Calculated properties

Calculations on InGaO3 in R-3 with PBE0 yield a calculated minimum direct band gap of 3.920 eV. Experiment gives InGaO3 (β-Ga2O3 type, C2/m) a band gap of 3.3 eV (approximate). Calculations on W3MoSe8 in Pmm2 with HSE06@PBE yield a calculated minimum direct band gap of 1.487 eV. With PBE, we obtain for SnSi3CGe3 in Cm (-2.25% biaxial strain in the (001) plane) a calculated minimum direct band gap of 0.209 eV. Calculations on zirconium orthosilicate in C2 with WC yield a calculated minimum direct band gap of 5.057 eV. With revTPSS, we obtain for InGaP2 in P3m1 (at p = 6 GPa) a calculated minimum direct band gap of 1.008 eV. Experiment gives Ga0.5In0.5P (alloy, F-43m) at ambient pressure a band gap of 1.85 eV (direct). With LDA, we obtain for γ-Si3N4 in Fd-3m a calculated minimum direct band gap of 3.255 eV. When it is measured, the band gap is 4.8 eV (cubic spinel, powder, soft X-ray absorption and emission spectroscopy). With PBEsol, we obtain for Ga2AlN3 in P63mc a calculated minimum direct band gap of 2.483 eV. As measured, Ga2AlN3 (alloy, P63mc) has a band gap of 4.09 eV (film, photoluminescence peak). With HSE06@PBE, we obtain for a nanosheet of indium monoselenide (biaxial in-plane strain ε = +0.75%) a calculated minimum direct band gap of 2.324 eV. With LDA, we obtain for 3R-gallium(II) selenide a calculated minimum direct band gap of 0.776 eV. In experiments on it, the band gap is 2.0 eV. With GW (G0W0 from PBE), we obtain for w-aluminum nitride a calculated minimum direct band gap of 5.602 eV. In the lab, it shows a band gap of 6.0 eV (wurtzite, 300 K). Calculations on ScGaN2 in P3m1 with HSE06 yield a calculated minimum direct band gap of 3.297 eV. With revPBE, we obtain for wurtzite GaN in P63mc a calculated minimum direct band gap of 1.977 eV. When GaN (P63mc) is measured, the band gap is 3.39 eV (300 K).